{"compound": "4H-Ge", "space_group": "P63/mmc", "system": "-1.5% biaxial strain in the (0001) plane", "method": "PET-OMAD-S (machine-learned potential)", "remark": "without LO-TO splitting", "top zone-centre optical mode [cm^-1]": 292, "observed": "unstrained Ge (diamond type, Fd-3m): highest zone-centre phonon 301 cm⁻¹ (Raman scattering)"}
{"compound": "rhombohedral InGaAl2O6 (indium gallium aluminum oxide)", "space_group": "R3, rhombohedral", "system": "+0.5% equibiaxial strain in (0001)", "method": "DFT-PBE", "hole effective mass mh* harmonically averaged over directions [m_e]": 1.758, "energy difference ΔE with respect to the unstrained lattice [meV per atom]": 0.604, "average in-plane stress (σxx + σyy)/2 (tensile > 0) [GPa]": 2.253}
{"compound": "Sn2PtSSe5", "system": "two-dimensional crystal, biaxial strain ε∥ = +1.5%", "method": "DFT-PBE", "remark": "doubtful", "CBM depth below vacuum [eV]": 4.61}
{"compound": "monoclinic MgCd2ZnO4 (magnesium cadmium zinc oxide)", "space_group": "Pm, monoclinic", "method": "revTPSS", "hole effective mass mh* harmonically averaged over directions [m_e]": 0.361}
{"compound": "beta-MoGe2", "space_group": "I4/mmm", "system": "+3.6% shear strain between [100] and [001]", "method": "DFT (LDA)", "density of states N(E) averaged over approximately EF ± 0.2 eV [states/eV per atom]": 0.259, "Fermi velocity averaged over the Fermi surface [10⁵ m/s]": 4.023}
{"compound": "VMoN2", "space_group": "P-3m1", "method": "DFT-PBE", "remark": "doubtful: it includes the strain energy of another functional's geometry", "ΔHf [eV per atom]": -0.72}
{"compound": "monoclinic K4NiPdAs4 (potassium nickel palladium arsenide)", "space_group": "C2/m, monoclinic", "method": "DFT-PBEsol", "lattice parameter along the a axis [Å]": 14.15, "lattice parameter b [Å]": 6.457, "unit-cell parameter c [Å]": 5.819, "mass per unit volume [g/cm3]": 3.881, "nearest-neighbor distance averaged over all atoms [Å]": 2.735, "conventional unit cell angle β [deg]": 91.61}
{"compound": "Co3NiAl4", "space_group": "R3", "method": "DFT-PBEsol", "cell volume per atom [Å3/atom]": 11.9}
{"compound": "orthorhombic HfTa2Ge6 (hafnium tantalum germanide)", "space_group": "C222, orthorhombic", "method": "DFT (r2SCAN)", "density of states N(E) averaged over approximately EF ± 0.2 eV [states/eV per atom]": 0.236}
{"compound": "TiWO5", "space_group": "I4mm", "method": "DFT-PBEsol", "calculated Eg (direct) [eV]": 0.666}
{"compound": "spinel cadmium aluminate", "method": "DFT (r2SCAN)", "calculated Eg (direct) [eV]": 3.240}
{"compound": "InGa4Sb5", "space_group": "R3m", "system": "+2% biaxial strain in the (0001) plane, other dimensions held", "method": "DFT-PBEsol", "energy difference ΔE with respect to the unstrained lattice [meV per atom]": 7.898, "average in-plane stress (σxx + σyy)/2 (tensile > 0) [GPa]": 2.116}
{"compound": "orthorhombic hafnium titanate", "space_group": "Pmmn, orthorhombic", "system": "at 15 GPa", "method": "DFT (r2SCAN)", "calculated Eg (direct) [eV]": 2.678}
{"compound": "rhombohedral YSc4N5 (yttrium scandium nitride)", "space_group": "R-3m, rhombohedral", "method": "PET-OMAD-S (machine-learned potential)", "remark": "without LO-TO splitting", "top zone-centre optical mode [cm^-1]": 643}
{"compound": "orthorhombic Ba2SrTi3O9 (barium strontium titanium oxide)", "space_group": "Amm2, orthorhombic", "method": "rigid-ion Morse (force field)", "remark": "doubtful", "cell volume per atom [Å3/atom]": 12.6}
{"compound": "CsCl-type TiCo", "method": "DFT-PBE", "density of states N(E) averaged over approximately EF ± 0.2 eV [states/eV per atom]": 0.905, "Fermi velocity averaged over the Fermi surface [10⁵ m/s]": 3.395, "spin polarisation in the vicinity of the Fermi level [%]": 41.92, "modulus of rigidity (Hill average) [GPa]": 67.25, "E_Hill [GPa]": 177.4, "second-order elastic constant C11 [GPa]": 253.5, "observed": "shear modulus 54 GPa, Young's modulus 143 GPa, C11 203 GPa (rectangular parallelepiped resonance)"}